DFT results

| Compound | Space group | System | Theory | Remark | Result | measured |
|---|---|---|---|---|---|---|
| Ga | Cmce | (010) surface, 15.3 Å film | r2SCAN+D3(BJ) | - | density of states within about 0.2 eV of the Fermi energy 0.464 states/eV per atom | - |
| zinc-blende SnC | - | - | HSEsol | - | calculated largest energy gap near the Fermi level 1.451 eV; calculated energy gap between occupied and unoccupied states 1.451 eV | - |
| Sr2TiRuO6 | P4/mmm | - | PBE | - | density of states within about 0.4 eV of the Fermi energy 0.375 states/eV per atom; spin polarization near the Fermi level -2.45 %; largest atomic spin magnetic moment 0.134 μ_B | - |
| WMoO6 | Pmc21 | two-dimensional crystal, number of layers: 1 | rVV10 | - | heat of formation -2.13 eV/atom | - |
| GdYAl2O6 | R32 | - | HSEsol | doubtful: it includes the strain energy of another functional's geometry | mixing energy relative to YAlO3 and GdAlO3 in the R-3c structure 1.238 meV atom⁻¹ | - |
| rutile GeO2 | P42/mnm | (100) surface, 8.9 Å film | PBE | - | calculated Eg 2.10 eV | bulk GeO2 (rutile, P42/mnm): band gap = 4.68 eV |
| WMo2S3Se3 | Cm | sheet, 2 layers | PBE+D3(BJ) | - | cleavage energy 0.62 J/m² | - |
| Sb2Se3 | Pnma | - | PBE+D3(BJ) | - | average volume per atom 26.4 Å³ per atom | volume = 27.09 Å³/atom (diffraction) |
| TiIrO4 | Cmmm | - | PBEsol+U | - | density of states within about 0.4 eV of the Fermi energy 0.363 states/eV per atom | - |
| YCu | Pm-3m | (110) face, film thickness 9.8 Å | PBE | - | specific surface energy 1.05 J/m² | - |
| YScInN3 | P3m1 | - | r2SCAN | doubtful: it includes the strain energy of another functional's geometry | heat of formation -1.32 eV/atom | - |
| MgTe | - | (10-10)-oriented film, thickness of about 7 Å, with substitution of the outermost Te by Se | r2SCAN | - | calculated lowest direct bandgap 2.155 eV | - |
| In2GaAlP4 | P3m1 | - | PBE | - | heat of formation -0.35 eV/atom | - |
| Co2CdSi | P4/mmm | (110) surface, 7.9 Å film | PBE | - | avg. NN distance rNN 2.421 angstrom; film thickness measured between the outermost atomic centers 6.450 angstrom; shortest interatomic distance 2.280 angstrom | - |
| MgO | - | (110) face, film thickness 6.0 Å | LDA | - | calculated Eg 1.83 eV | bulk MgO (rock-salt, Fm-3m): band gap = 7.8 eV (approximate) |
| cristobalite SiO2 | P41212 | (001) face, film thickness 8.7 Å | HSE06@PBE | - | calculated lowest direct bandgap 5.516 eV | bulk SiO2 (P42/mnm): optical gap = 8.75 eV (single crystal, 290 K, optical absorption threshold) |
| RbSO2F | P21/m | (001) face, film thickness 20.4 Å | PBEsol | - | ionization potential (IP) 6.29 eV | - |
| InGaAlN3 | Imm2 | Si atom occupying an In lattice site (Si(In)), 1 out of 5 | PBE | doubtful: it includes the strain energy of another functional's geometry | ΔE_sub -1.61 eV | - |
| Al2GeSiO7 | Cm | (010) face, film thickness 3.9 Å | PBE0@PBE | - | E_vac − E_CBM 3.69 eV | - |
| Al2AsSb | P3m1 | neutral native As interstitial (As(i)), 36-atom cell, chemical potentials of the pure elements | PBEsol | - | defect formation enthalpy ΔHf 1.79 eV | - |
| δ′-Ti2N | - | (001) face, film thickness 8.8 Å | PW91 | doubtful: it includes the strain energy of another functional's geometry | specific surface energy 1.96 J/m² | - |
| Hf2N2O | C2/c | (001) face, film thickness 4.8 Å | PBE0@PBE | - | ionization potential (IP) 3.70 eV | - |
| AlAsN2O | Cc | (010) face, film thickness 11.6 Å | HSE06@PBE | - | calculated Eg 3.64 eV | - |
| Sn2CSi9 | P3 | - | MACE-MPA-0 (machine-learned potential) | - | heat of formation 0.16 eV/atom | - |
| ZrTa2C3 | Immm | (001) surface, 9.6 Å film | PBE | - | specific surface energy 3.66 J/m² | - |
| Ti3AlC2 | P63/mmc | Si atom occupying a C lattice site (Si(C)), 1 out of 16 | PBE | - | density of states within about 0.4 eV of the Fermi energy 0.350 states/eV per atom | - |
| VSnSe4 | P2/m | sheet, 1 layer | PBE+D3(BJ) | - | magnetic moment 0.18 μB/atom | - |
| Sr2Sc2CAs2 | P-6m2 | N atom occupying a C lattice site (N(C)), 1 out of 4 | r2SCAN | - | unit-cell edge length a 4.043 angstrom; unit cell dimension c 12.58 angstrom; ⟨dNN⟩ (dopant site, 3-fold coordination) 2.289 angstrom; volume change per atom -0.777 % | - |
| Nb2Mo2Ge3Si5 | Amm2 | - | r2SCAN | - | density of states within about 0.4 eV of the Fermi energy 0.283 states/eV per atom | - |
| Sc3Al | Pm-3m | - | PBEsol | - | unit-cell edge length a 4.373 angstrom; mass density 3.215 g/cm^3; avg. NN distance rNN 3.092 angstrom; shortest interatomic distance 3.092 angstrom | - |
| Si7CGe6 | P1 | neutral missing Si atom (v(Si)) (site 5 of 7), 28-site supercell | LDA | - | density of states within about 0.4 eV of the Fermi energy 0.178 states/eV per atom | - |
| HfPtS2Se2 | Pm | sheet, 1 layer | HSE06@PBE | doubtful | E_vac − E_CBM 4.98 eV | - |